PBEsol predicts that Zn substituting for In (site 3 of 4) in In4GaAl2P7 [R3m] (8.33% Zn) has a lattice constant a of 4.000 Å, a lattice constant c of 69.16 Å, a mean distance from the doped site to its 4 nearest neighbours of 2.355 Å and a change in volume per atom of -1.440 %. PBE predicts that a neutral C vacancy in Hf2TiCN2 [P-3m1] (24-atom cell) has a mean outward shift of the defect site's first shell of neighbours of 0.050 Å and a largest shift of a host atom of 0.051 Å. PBE predicts that SnGe4Si [P3m1] has a formation energy of 0.07 eV/atom. PBE predicts that ZnSiO3 [C2/m, monoclinic] has a lattice constant a of 11.04 Å, a lattice constant b of 2.805 Å and a lattice constant c of 7.630 Å. PBE predicts that substitutional Ti on the Sc site in ordered Sc0.5In0.5N [P4/mmm, tetragonal] (sublattice concentration 1/8) has a lattice constant a of 3.238 Å, a lattice constant c of 4.641 Å, a mean distance from the doped site to its 6 nearest neighbours of 2.219 Å and a change in volume per atom of -0.924 %. PBEsol gives the (100) surface of CsO3Cl [Pmn21] (16.4 Å film) an ionization energy of 6.26 eV. When ScN (Fm-3m) is measured, the volume is 11.39 Å³/atom (diffraction). PET-OMat-S (machine-learned potential) predicts that zinc-blende ScN has a volume of 14.7 Å³/atom. LDA predicts that HfZrSiGeO8 [I-4m2] has a mean electron effective mass of 1.32 m_e. PBE+D3(BJ) predicts that a sheet of Bi2InSb3Te9 [Cm] (1 layer) has a mean distance to the nearest neighbour of 3.009 Å, a height between the outermost atoms of 7.463 Å, a lattice constant a of 4.274 Å and a lattice constant b of 22.17 Å. HSE06 gives the (001) facet of NiNbO4 [P2/c, monoclinic] (9.9 Å thick film) (remark: doubtful: this k-mesh is coarse for a metal) an electron affinity of 6.68 eV. When CsGaSe3 (P21/c) is measured, the band gap is 2.17 eV (monoclinic, one-dimensional chains with diselenide units, powder, UV/vis diffuse reflectance). HSE06@PBE predicts that CsGaSe3 [P2_1/c, monoclinic] has a theoretical band gap of 2.63 eV. In experiments on Ti (P63/mmc), the work function is 4.14 eV (mean of literature values, contact potential). PBEsol predicts that the (001) facet of Ti [Fm-3m, cubic] (14.2 Å thick film) has a work function of 4.16 eV. PBEsol gives the (110) surface of B2 TiRu [Pm-3m] (6.5 Å film) a density of states within about 0.2 eV of the Fermi level of 0.774 states/eV per atom. PBE gives the (11-20) facet of Cs2PtCl3I3 [R3m, rhombohedral] (12.1 Å thick film) an ionization energy of 6.00 eV. LDA predicts that a sheet of orthorhombic SiP2 [Pbam] (1 layer) has a mean electron effective mass of 0.26 m_e. PBEsol gives substitutional N on the O site (site 1 of 4) in ordered CaW0.5Mo0.5O4 [C2, monoclinic] (12.5% N doping) a net spin moment of the cell of 1 μB and a largest spin moment on one atom of 0.247 μB. LAK gives a neutral Si monovacancy (site 5 of 5) in SnSi5Ge6 [Pm, monoclinic] (supercell size: 24 atoms) a theoretical widest gap near the Fermi level of 0.227 eV and a theoretical gap between filled and empty levels of 0.000 eV. r²SCAN predicts that an isolated sheet of ordered GeS0.5Se0.5 [Pmc2_1, orthorhombic] (2-layer slab) (remark: doubtful: it includes the strain energy of another functional's geometry) has a cleavage energy of 0.22 J/m2. PBE predicts that the (010) facet of BaAl2Si2 [Pnma, orthorhombic] (8.5 Å thick film) has a mean distance to the nearest neighbour of 2.637 Å, a distance between the film's outermost nuclei of 6.690 Å and a shortest distance between two atoms of 2.429 Å. r²SCAN predicts that β-Ge3N4 [P6_3/m, hexagonal] has a theoretical smallest direct gap of 2.365 eV. HSE06@PBE gives an isolated sheet of W2MoTeS3Se2 a theoretical band gap of 1.97 eV. PBEsol gives the (010) facet of WSiGe [Pmmn, orthorhombic] (4.0 Å thick film) a surface energy of 2.13 J/m2. rev-vdW-DF2 predicts that ordered Sn0.5Ge0.5BiSbTe4 [C2/m, monoclinic] (remark: doubtful: the gap is so narrow that the bands may be inverted) has a hole mass (harmonic mean over directions) of 0.057 m_e. In experiments on bulk RuO2 (P42/mnm), the band gap is 0 eV (a metal, no gap). LDA gives the (100) facet of RuO2 [P4_2/mnm, tetragonal] (11.2 Å thick film) a theoretical band gap of 0.00 eV. LDA predicts that Pt substituting for Ru in RuCuGa4 [Pmmm] (1 in 4) has a density of states within about 0.4 eV of the Fermi level of 0.346 states/eV per atom. PET-OMat-S (machine-learned potential) gives Ta2NbC3 [Immm, orthorhombic] a volume of 11.3 Å³/atom. PBEsol gives Na6I5Cl [C2/m, monoclinic] a density of 3.623 g/cm³, a mean distance to the nearest neighbour of 3.024 Å, a lattice constant a of 7.692 Å, a lattice constant b of 13.31 Å, a lattice constant c of 7.675 Å and a β of the conventional cell of 109.5 °. MACE-MPA-0 (machine-learned potential) gives substitutional Bi on the Te site in a sheet of MoTe2 (sublattice concentration 1/24) a substitution energy of 1.21 eV. r²SCAN predicts that neutral C at an interstitial site in dhcp Pd [P6_3/mmc, hexagonal] (supercell size: 36 atoms) has a largest shift of a host atom of 0.057 Å. As measured, Mo (bcc, Im-3m) has a mean surface energy of 2.2 J/m². r²SCAN gives the (110) facet of Mo [Im-3m, cubic] (6.6 Å thick film) (remark: doubtful: it includes the strain energy of another functional's geometry) a surface energy of 3.11 J/m2. r²SCAN predicts that an isolated sheet of In6Te3SeS2 has an energy of mixing from In2TeSe and In2TeS as such sheets of -1.245 meV/atom. rev-vdW-DF2 gives the (001) surface of WMo2 [Fmmm] (6.7 Å film) a work function of 4.83 eV.